Compound	Symmetry	Method	B0 [GPa]	measured
Hf1 La2 O6 Pb1	R-3	SevenNet-0 (machine-learned potential)	83	-
In6 Ir1 O8 Si2	Fm-3m	SevenNet-0 (machine-learned potential)	87	-
NbN (niobium(III) nitride)	Fm-3m	r²SCAN	326	bulk modulus = 348 GPa
Hg3 S2 Se1	I-4m2	PET-OMat-S (machine-learned potential)	46	-
C1 W1 Zr1	P3m1	PET-OMat-S (machine-learned potential)	205	-
wurtzite AlP	P63mc	GGA-PBE	83	AlP (F-43m): bulk modulus = 95 GPa
Hf2 O8 Ta1 Ti1	P2	CHGNet 0.3.0 (machine-learned potential)	148	-
Br2 Hf1 K1 P1	P-6m2	GGA-PBEsol	41	-
Au1 Cd1 Mg2	Fm-3m	GGA-PBEsol	73	-
Cu1 Ir1 Ti2	P21/m	PET-OMat-S (machine-learned potential)	140	-
CsPbI3 (caesium lead triiodide)	Pm-3m	GGA-PBEsol	17	CsPbI3 (Pnma): bulk modulus = 14 GPa (powder, synchrotron XRD in a diamond anvil cell)
Ni1 Pd1 Sn2	Pmc21	SevenNet-l3i5 (machine-learned potential)	89	-
Se1 Te2 Zn3	C222	MACE-MPA-0 (machine-learned potential)	48	-
HfTi3Si8	C222	SevenNet-l3i5 (machine-learned potential)	153	-
Ni2 Pd1 Ru1 Si4	Pm	SevenNet-0 (machine-learned potential)	160	-
AuAsO2	R-3m	MACE-MPA-0 (machine-learned potential)	89	-